Calculated properties

r2SCAN meta-GGA run on Mo2AsP [#31] finished: electron-phonon coupling constant λ = 0.462, 300 K electron mean free path = 3.732 nm
MS-PBEl run on intermetallic Ta6PtSn [#200] finished: theoretical band gap = 0.0 eV
DFT-LDA run on Ba2SiO4 [I4/mmm] finished: theoretical band gap = 2.9 eV
DFT-LDA run on intermetallic V2MoFe [#225] finished: density of states within about 0.2 eV of the Fermi energy = 0.567 states/eV per atom
r2SCAN meta-GGA run on Fe6SbSi [#123] (remark: doubtful: it relaxed to a cell whose proportions differ from the given one's by over 8%) finished: bulk modulus B_0 = 115 GPa
DFT (PBEsol) run on Heusler AlCu2Sc finished: density of states within about 0.2 eV of the Fermi energy = 0.397 states/eV per atom, mean magnitude of the group velocity on the Fermi surface = 5.653 10⁵ m/s, intraband plasma frequency ω_p (isotropic average) = 5.093 eV, ρ_0λ averaged over transport directions = 12.11 10⁻¹⁶ Ω m²
DFT (PBEsol) run on Zn5Be3S5Se3 [#156] finished: Debye temperature from elastic constants = 369.7 K
PET-MAD-S 1.6 (machine-learned potential) run on Hg4BeS3Te2 [#160] finished: volume per atom = 27 Å3/atom
HSE06 hybrid DFT run on intermetallic TaVMoRu [#99], (100) plane strained biaxially by +1.5% finished: theoretical band gap = 0.0 eV
HSE06 hybrid DFT run on FeMn2Mo3W3Nb3 [#44] (remark: doubtful) finished: magnetic moment per atom = 0.5 μB/atom
DFT-LDA run on MgMnC2O6 [R-3], -0.5% biaxial strain in the (10-10) plane finished: largest atomic spin magnetic moment = 4.815 μ_B
SevenNet-l3i5 (machine-learned potential) run on Sb2O2S [#15] (remark: doubtful: it relaxed to a cell whose proportions differ from the given one's by over 8%) finished: minimum optical phonon frequency ω_min at the Γ point (imaginary modes negative) = -70.17 1/cm
HSE06 hybrid DFT run on intermetallic W2IrRh [#65] (remark: doubtful) finished: mean magnitude of the group velocity on the Fermi surface = 7.533 10⁵ m/s
PET-OMat-S (machine-learned potential) run on ZrTi3B4 (zirconium titanium boride) [#25] finished: bulk modulus B_0 = 179 GPa
MACE-MPA-0 (machine-learned potential) run on CsLiCdO2 (cesium lithium cadmium oxide) [#156] finished: second-order elastic constant C44 = 23.19 GPa, Poisson's ratio (Hill) = 0.294, longitudinal wave velocity of the polycrystalline aggregate = 3.974 km/s, shear sound speed (polycrystalline) = 2.147 km/s, Debye temperature from elastic constants = 274.8 K
rVV10 run on ZnNi4AlP [P4/mmm] finished: density of states within about 0.2 eV of the Fermi energy = 0.711 states/eV per atom
r2SCAN meta-GGA run on Y2Ga2AlN5 [R3m] (remark: without LO-TO splitting) finished: highest Γ-point phonon frequency = 762 1/cm
r2SCAN+rVV10 run on VCo3Ga2 [Cmmm] finished: density of states within about 0.4 eV of the Fermi energy = 0.507 states/eV per atom, spin polarization P close to the Fermi level = 58.16 %, largest atomic spin magnetic moment = 0.995 μ_B
DFT (PBEsol) run on Ba2SrS3 [Immm] finished: total (electronic + ionic) dielectric constant = 14
MACE-MPA-0 (machine-learned potential) run on intermetallic Ti2Pd2LiAg [#38] finished: bulk modulus B_0 = 112 GPa
GW (G₀W₀@PBE) run on hexagonal CdSe finished: theoretical direct gap E_g,dir = 1.217 eV; vs experiment: band gap 1.7 eV (bulk)
HSE12s run on Sc6TaSbO2 [Fm-3m], on the lattice of Sc6TaNbO2 finished: density of states within about 0.2 eV of the Fermi energy = 1.054 states/eV per atom
r2SCAN meta-GGA run on tetragonal scheelite VBiO4 [#88], uniaxial strain ∥ [001]: +2% (remark: without LO-TO splitting) finished: highest Γ-point phonon frequency = 824 1/cm; vs experiment: unstrained VBiO4 (monoclinic, C2/c): highest zone-centre phonon 825 cm⁻¹ (powder, Raman spectroscopy)
r2SCAN meta-GGA run on VGeAs [#107] finished: crystal density = 7.486 g cm⁻³, mean nearest-neighbour distance = 2.598 Å, lattice parameter a = 3.274 Å, c-axis lattice parameter = 8.214 Å, average V-site bond length (10 nearest neighbors) = 2.685 Å
HSEsol run on TiFeNiAl [F-43m] (remark: doubtful) finished: theoretical band gap = 0.0 eV
DFT (PBEsol) run on Nb2GaC (niobium gallium carbide) [#160] finished: intrinsic resistivity at 300 K = 18 μΩ-cm
HSE06 hybrid DFT run on Al4InSb4P [#8] finished: bulk modulus B_0 = 58 GPa
PBEsol+U run on GaAlCu2S2Se2 [#5] finished: theoretical band gap = 1.5 eV
HSE06 hybrid DFT run on intermetallic Ta2W2Ag [#139] finished: density of states within about 0.2 eV of the Fermi energy = 0.565 states/eV per atom
DFT (PBEsol) run on WRuIr2 [Cmcm] finished: ΔE_f = -0.4 eV atom⁻¹
vdW-DF2 run on intermetallic PtNiCuAl3 [#99] finished: minimum optical phonon frequency ω_min at the Γ point (imaginary modes negative) = 63.52 1/cm
DFT (PBEsol) run on intermetallic SrMgZn [#129] finished: minimum optical phonon frequency ω_min at the Γ point (imaginary modes negative) = 80.03 1/cm, ρ_ab (phonon-limited, 300 K) = 12.21 μΩ-cm, 300 K lattice-scattering resistivity along c = 56.29 μΩ-cm, electron-phonon coupling constant λ = 0.322, 300 K electron mean free path = 8.966 nm